Crystal, Symmetry, System, experiment, Theory, Remark, Result
ordered Mg0.6Cd0.4O, "I4/mmm, tetragonal", "(100) biaxial strain, ε = -1.2%", -, vdW-DF-cx, doubtful, hole mass (harmonic mean over directions) 0.694 m_e
Ti6CN5, P2/m, +1.12% shear strain between [010] and [100], -, PET-MAD-S 1.6 (machine-learned potential), -, energy relative to the unstrained cell 0.566 meV/atom; shear stress 1.731 GPa
inverse spinel magnesium orthotitanate, "Imma, orthorhombic", -, "Mg2TiO4 (Fd-3m): density = 3.52 g/cm³ (single crystal, synthetic octahedral crystals, specific gravity)", GGA-PBE, -, lattice constant a 5.985 Å; lattice constant b 6.018 Å; lattice constant c 8.541 Å; density 3.465 g/cm³; mean distance to the nearest neighbour 1.986 Å
CdNiO2, "R-3m, rhombohedral", -, -, CHGNet 0.3.0 (machine-learned potential), -, lowest optical phonon at the zone centre (negative if imaginary) 87.00 cm⁻¹
TaWS4, "P-6m2, hexagonal", -, -, rVV10, -, volume 19.3 Å³/atom
bcc cobalt, -, -, -, GGA-PBEsol, doubtful: the cell is unstable against strain in DFT, elastic constant C11 200.6 GPa; elastic constant C12 252.7 GPa; elastic constant C44 151.6 GPa
In4Ga2P3As3, "Cm, monoclinic", "(001) biaxial strain, ε = -0.5%", -, PET-MAD-S 1.6 (machine-learned potential), -, "energy relative to the unstrained cell 0.500 meV/atom; mean in-plane stress, positive in tension -0.650 GPa"
ZrNi6Si6, "P6/mmm, hexagonal", under uniaxial strain of +1.5% in the [0001] direction, -, GFN1-xTB (tight binding), -, "energy relative to the unstrained cell 2.185 meV/atom; uniaxial stress, positive in tension 2.736 GPa"
L10 CoPd, -, -, CoPd (phase not stated): saturation moment per atom = 1.16 μB, GGA-PBEsol, -, net moment 1.13 μB/atom
potassium triselenide, "Cmc2_1, orthorhombic", "(010) biaxial strain, ε = -3%", -, DFT-LDA, doubtful, mean electron mass 0.56 m_e
LuInN2, "P4/mmm, tetragonal", -, -, WC, doubtful, density of states within about 0.2 eV of the Fermi level 0.011 states/eV per atom
ordered CdS0.5Se0.5, "P3m1, trigonal", "(11-20) biaxial strain, ε = +3%", -, GGA-PBEsol, -, "energy relative to the unstrained cell 10.89 meV/atom; mean in-plane stress, positive in tension 2.371 GPa"
NbZr2O6, "P-3m1, trigonal", "(0001) biaxial strain, ε = +2.4%", -, GGA-PBEsol, -, volume 10.8 Å³/atom
Ge4NH4Br, -, 2D sheet, -, revPBE, doubtful: it includes the strain energy of another functional's geometry, energy of formation 0.27 eV/atom
WC-type niobium mononitride, "P-6m2, hexagonal", -, "a = 2.94, c = 2.79 Å (diffraction); NbN (hexagonal): density = 8.4 g/cm³", GGA-PBEsol, -, lattice constant a 2.933 Å; lattice constant c 2.855 Å; density 8.344 g/cm³; mean distance to the nearest neighbour 2.215 Å
Y2MnCoPb2, "P-4m2, tetragonal", -, -, GGA-PBEsol, -, volume 22.2 Å³/atom
MnHfO3, "R3c, rhombohedral", -, -, r²SCAN, not the ground state, largest spin moment on one atom 4.504 μB
cubic perovskite calcium titanium oxide, -, at a pressure of 1.5 GPa, -, GGA-PBE, -, lowest optical phonon at the zone centre (negative if imaginary) -141.4 cm⁻¹
B2 ErZn, -, under uniaxial strain of -2% in the [110] direction, -, GGA-PBEsol, -, "density of states within about 0.2 eV of the Fermi level 2.329 states/eV per atom; mean Fermi velocity 1.232 10⁵ m/s; spin polarisation near the Fermi level -74.97 %; largest spin moment on one atom 2.439 μB; energy relative to the unstrained cell 2.538 meV/atom; uniaxial stress, positive in tension -1.897 GPa"
cubic boron phosphide, -, -, "formation enthalpy = -115.5 kJ/mol (cubic, 298 K)", PET-OMat-S (machine-learned potential), -, energy of formation -0.42 eV/atom
CoNiSn2, P4/mmm, -, -, DFT-LDA, -, density of states within about 0.2 eV of the Fermi level 0.757 states/eV per atom; mean Fermi velocity 3.575 10⁵ m/s; spin polarisation near the Fermi level -34.24 %; largest spin moment on one atom 0.344 μB
half-Heusler LuNiBi, "F-43m, cubic", "under biaxial strain of -1.5% in the (001) plane, other dimensions fixed", -, GGA-PBE, without LO-TO splitting, top optical phonon 181 cm-1
YInH6O6, "P-6, hexagonal", -, -, GGA-PBE, -, mean electron mass 0.39 m_e
VPtSSe3, "P3m1, trigonal", under +3% shear between [1-100] and [0001], -, PBE+D3(BJ), -, density of states within about 0.2 eV of the Fermi level 0.462 states/eV per atom; spin polarisation near the Fermi level 76.66 %; largest spin moment on one atom 1.265 μB; energy relative to the unstrained cell 1.492 meV/atom; shear stress 0.784 GPa